[GGA-PBEsol] Sr2Ni3 (Cmce): atomic volume = 19.4 A^3/atom
[GGA-PBEsol] S3 Sn1 Te1 W1 (Imm2): atomic volume = 25.5 A^3/atom
[PET-OMat-S (machine-learned potential)] Cu1 Se2 Y1 (P2/m): atomic volume = 23.3 A^3/atom
[GGA-PBEsol] Al2 Cu2 Y1 (Fmmm): atomic volume = 17.1 A^3/atom
[PET-OMat-S (machine-learned potential)] Nb2TaMo5W (Cm): atomic volume = 16.6 A^3/atom
[GGA-PBEsol] Sc6RuGa2 (P-62m): atomic volume = 20.1 A^3/atom
[SevenNet-0 (machine-learned potential)] F6 Sr1 Zn2 (P-31m): atomic volume = 14.8 A^3/atom
[GGA-PBEsol] Cd2 Pb1 Se3 (C2/c): atomic volume = 24.2 A^3/atom
[GGA-PBEsol] Cu1 Ge2 Zr6 (P-62m): atomic volume = 19.4 A^3/atom
[r²SCAN] Ag2 Bi1 Ca2 Sb1 (Pmc21): atomic volume = 25.8 A^3/atom
[GGA-PBEsol] Bi2 Ca1 Sr1 Zn1 (Cmc21): atomic volume = 31.3 A^3/atom
[GGA-PBEsol] Cu1 Ga1 Y4 Zn2 (R-3m): atomic volume = 21.4 A^3/atom
[GGA-PBEsol] B6 Nb1 Sc2 (P6/mmm): atomic volume = 9.4 A^3/atom
[rev-vdW-DF2] γ-H4NBr (P4/nmm): atomic volume = 11.1 A^3/atom; vs experiment: volume = 11.70 Å³/atom (diffraction)
[vdW-DF2] Cu1 F6 K2 Na1 (Fm-3m) (remark: not the ground state): atomic volume = 14.7 A^3/atom
[r²SCAN] Br2 Cs2 F2 I2 Ru1 (Fmmm): atomic volume = 35.6 A^3/atom
[r²SCAN] Br7 Cs1 Lu2 (Cmmm): atomic volume = 34.9 A^3/atom
[AM05] Ge1 Mg4 O8 Si1 (F-43m): atomic volume = 9.8 A^3/atom
[vdW-DF] Ba6 O2 Pb1 Sc1 (Fm-3m): atomic volume = 35.4 A^3/atom
[SOGGA] SrMg2Rh (Cmcm): atomic volume = 23.6 A^3/atom
[HSE] LaAgSeSO8 (P3m1): atomic volume = 16.0 A^3/atom
[MACE-MPA-0 (machine-learned potential)] Bi3 La3 Li3 Sb1 (Cc): atomic volume = 26.7 A^3/atom
[PBEsol+D3] Hg2 Mg1 S1 Te3 Zn1 (Amm2): atomic volume = 29.4 A^3/atom
[SevenNet-l3i5 (machine-learned potential)] Cl6 Cs2 Pb1 (P-3m1) (remark: doubtful: it relaxed to a cell whose proportions differ from the given one's by over 8%): atomic volume = 38.0 A^3/atom; vs experiment: Cl6 Cs2 Pb1 (Fm-3m): volume = 31.39 Å³/atom (diffraction)
[MACE-MPA-0 (machine-learned potential)] Co1 Pd3 V12 (Fm-3): atomic volume = 13.4 A^3/atom
[HSE12] Ag1 Ge1 Se4 Sn1 (C2): atomic volume = 30.2 A^3/atom
[rVV10] Cr1 O5 P1 (P4/n): atomic volume = 11.4 A^3/atom
[PET-OMat-S (machine-learned potential)] Ba1 Ga1 Pt1 (P213): atomic volume = 27.7 A^3/atom
[r²SCAN] Ag2 Al1 Cu3 (P2/m): atomic volume = 13.9 A^3/atom
[r²SCAN] H1 K1 S1 (Cmcm): atomic volume = 22.7 A^3/atom
[r²SCAN] In1 Na5 O4 (Pmmn): atomic volume = 15.2 A^3/atom
[PET-OMat-S (machine-learned potential)] Y3Lu3Ru4Ni2 (I4/mmm): atomic volume = 18.9 A^3/atom